## BaTaCu2As3 (No. 5)
r2SCAN results
enthalpy of formation: -0.62 eV/atom

## V9InSn2 (110) (No. 123)
r2SCAN results
electron work function: 4.53 eV

## Cu3SiO4 (No. 121)
r²SCAN+U results
maximum local magnetic moment: 0.55 Bohr magnetons
spontaneous magnetization: 0.00 T
ferromagnetic stabilization energy relative to the lowest competing magnetic order: -4 meV per magnetic atom

## Ta2SbO7 (R-3)
r²SCAN+rVV10 results
enthalpy of formation: -2.35 eV/atom

## bismuth zinc titanate (No. 8)
r²SCAN+D4 results
bulk modulus K: 79 GPa

## ZnSc2Se4 spinel
r²SCAN+rVV10 results
theoretical direct gap Eg^dir: 0.48 eV
experiment: band gap = 1.33 eV (powder, band-to-band photoluminescence peak)

## NbFeSi (Pnma)
r2SCAN results
maximum local magnetic moment: 2.35 Bohr magnetons
spontaneous magnetization: 0.00 T
abs((N_↑ − N_↓)/(N_↑ + N_↓)) at EF: 0.00 %
ferromagnetic stabilization energy relative to the lowest competing magnetic order: -66 meV per magnetic atom

## BaCuInF7 (C2/c)
r²SCAN+U results
remark: the magnetic order is undecided
magnetization M: 0.10 μB/atom